DFT results

Task: estimate the PET-OMat-S (machine-learned potential) result for ordered Cd0.5Zn0.5S (No. 160).
Answer: volume 23.1 Å3/atom

Q: What does PET-OMAD-S+D3(BJ) (machine-learned potential) give for Ga4TeSe3 (P3m1) (-2.25% uniaxial strain along [1-100])?
A: The volume is 23.8 Å3/atom.

Task: estimate the PBE0@PBE result for Sr2CaMoO6 (No. 225) (P = 4.5 GPa).
Answer: calculated smallest direct gap 4.667 eV
Measurements on Sr2CaMoO6 (P21/c) at ambient pressure find a band gap of 2.7 eV (powder, diffuse reflectance).

Task: estimate the revPBE result for AgAuY2O4 (No. 187) (remark: doubtful: it includes the strain energy of another functional's geometry).
Answer: formation enthalpy -2.18 eV/atom

Q: What does GGA-PBEsol give for a sheet of BiSbSeTe2 (+1% biaxial strain in its plane) (remark: doubtful)?
A: The E_vac − E_VBM is 5.09 eV.

Q: What does PBE+D3 give for luzonite-type Ga0.75In0.25N?
A: The formation enthalpy is -0.31 eV/atom.

Q: What does WC give for MnNiAl (No. 194) (uniaxially strained by +2% along [1-100])?
A: The calculated VBM–CBM gap is 0.00 eV.

Task: estimate the r2SCANh+D4 result for A-type lanthanum oxide (ε_biax = +3% in the (0001) plane).
Answer: calculated VBM–CBM gap 4.74 eV
Experimentally, unstrained La2O3 (P-3m1) has a band gap of 5.4 eV.

Task: estimate the GGA-PBEsol result for a freestanding sheet of titanium disulfide (remark: without LO-TO splitting).
Answer: highest Γ-point phonon frequency 381 cm⁻¹

Q: What does GGA-PBE give for corundum-type thallium(III) oxide?
A: The B0 is 109 GPa.
In experiments on Tl2O3 (Ia-3), the bulk modulus is 147 GPa (powder, equation of state).

Task: estimate the MS2 result for rock-salt GeSe (Fm-3m) (-1.5% biaxial strain in the (001) plane).
Answer: strain energy per atom 6.156 meV atom⁻¹ and mean biaxial stress (tension positive) -3.108 GPa

Task: estimate the DFT-LDA result for PbSbAsO6 (P312) (+1.2% biaxial strain in the (0001) plane).
Answer: volume 13.4 Å3/atom